When TiVAl₆ (P4/mmm, no. 123) is calculated with PBE, the bulk modulus is 113 GPa.
We ran r2SCAN on LiLuS₂ (R-3m, no. 166) and found that its bulk modulus is 54 GPa.
When aluminum orthoborate (C2/c, no. 15) is calculated with r2SCAN, the bulk modulus is 265 GPa. Experiment gives AlBO3 (R-3c) a bulk modulus of 207.2 GPa (synchrotron powder XRD in a diamond anvil cell at room temperature).
We ran r2SCAN on GdPt₂B (P6₂22, no. 180) and found that its bulk modulus is 166 GPa.
When NiAuGe₂ (P-3m1, no. 164) is calculated with r2SCAN, the bulk modulus is 128 GPa.
When Ti2CO (C2/m) is calculated with r2SCAN, the bulk modulus is 239 GPa.
We ran r2SCAN on CaRuGe₄ (I4/mcm, no. 140) and found that its bulk modulus is 67 GPa.
When CaGeN2 (I-42d) is calculated with r2SCAN, the bulk modulus is 126 GPa.
When Li₃Yb₃Sb₂As (P-62m, no. 189) is calculated with r2SCAN, the bulk modulus is 44 GPa.
When LaAgSn (F-43m, no. 216) is calculated with r2SCAN, the bulk modulus is 66 GPa.
We ran r²SCAN+rVV10 on Hg2GeTe4 (I-4) and found that its bulk modulus is 33 GPa.
When NiAuSb₂ (P-3m1, no. 164) is calculated with r2SCAN, the bulk modulus is 103 GPa.
When Zr3Co3Ga2Si (Amm2) is calculated with PBE, the bulk modulus is 153 GPa.
We ran r2SCAN on GdZnAl (P6₃mc, no. 186) and found that its bulk modulus is 73 GPa.
We ran r2SCAN on MnFeBe₄ (P-3m1, no. 164) and found that its bulk modulus is 133 GPa.
We ran r2SCAN on W3CoB (Cmcm) and found that its bulk modulus is 288 GPa.
We ran r²SCAN+rVV10 on antimony trioxide (C2/m, no. 12) and found that its bulk modulus is 29 GPa. Experiment gives Sb2O3 (Pccn) a bulk modulus of 27 GPa (powder, high-pressure X-ray diffraction).
We ran r²SCAN+rVV10 on DyAl(BO₃)₂ (C2, no. 5) and found that its bulk modulus is 103 GPa.
We ran PBE on TmMgPt₂ (Fm-3m, no. 225) and found that its bulk modulus is 114 GPa.
We ran PBE on GdScSi₂ (Pmn2₁, no. 31) and found that its bulk modulus is 91 GPa.
We ran r2SCAN on L12 PtCu₃ and found that its bulk modulus is 190 GPa.
We ran r2SCAN on BaSrSi₂O₆ (P2₁, no. 4) and found that its bulk modulus is 62 GPa.
We ran r²SCAN+rVV10 on half-Heusler LiInSn and found that its bulk modulus is 42 GPa.
We ran r²SCAN+rVV10 on Li₅Ho₃(CN₂)₇ (C2/m, no. 12) and found that its bulk modulus is 57 GPa.
We ran r2SCAN on ScNiGa (P6₃/mmc, no. 194) and found that its bulk modulus is 115 GPa.
We ran r2SCAN on NiRhZnAl (F-43m) and found that its bulk modulus is 189 GPa.
When epsilon-iron oxyhydroxide (Pmn2₁, no. 31) is calculated with r2SCAN, the bulk modulus is 137 GPa. Experimentally, it has a bulk modulus of 135 GPa (synchrotron X-ray diffraction).
We ran PBE on Si₅B₂S (I-42m, no. 121) and found that its bulk modulus is 107 GPa.
We ran r2SCAN on CaCu₂Ge₂ (I4/mmm, no. 139) and found that its bulk modulus is 88 GPa.
We ran r2SCAN on Zn₂InGaO₅ (P6₃/mmc, no. 194) and found that its bulk modulus is 172 GPa.
When ScTiSb (I4/mmm, no. 139) is calculated with PBE, the bulk modulus is 91 GPa.
We ran r2SCAN on LiTiB₄ (P6/mmm, no. 191) and found that its bulk modulus is 145 GPa.